DFT results

crystal	symmetry	method	calculated band gap [eV]	observed
CoMnF$_{6}$	R-3	HSE	2.65	-
Li$_{2}$SrGeO$_{4}$	I-42m	an optimally tuned hybrid with spin-orbit coupling	7.44	-
Tl5Lu3Y2O10	C2/m	HSE06+D3	2.21	-
RbAgHgTe$_{2}$	I-4m2	r²SCAN	0.48	-
O$_{4}$N$_{3}$H$_{9}$S$_{2}$	P1	r²SCAN	4.89	-
Mn4FeRu	Cmmm	r²SCAN	0.00	-
SiHTe	R-3	HSE	2.71	-
BaTcCoAs$_{2}$	I-4m2	GGA-PBEsol	0.00	-
lithium cobaltate (LiCoO₂)	Fd3̄m	DD-r2SCANH	4.47	-
MgSiF$_{6}$	P312	GW (G0W0 from r2SCAN)	13.72	-
K$_{4}$CuF$_{6}$	I4/mmm	HSE	2.76	-
Eu$_{2}$SiO$_{4}$	Cmcm	r²SCAN	0.00	Eu2SiO4 (P21/c): band gap = 2.5 eV (295 K, optical absorption edge)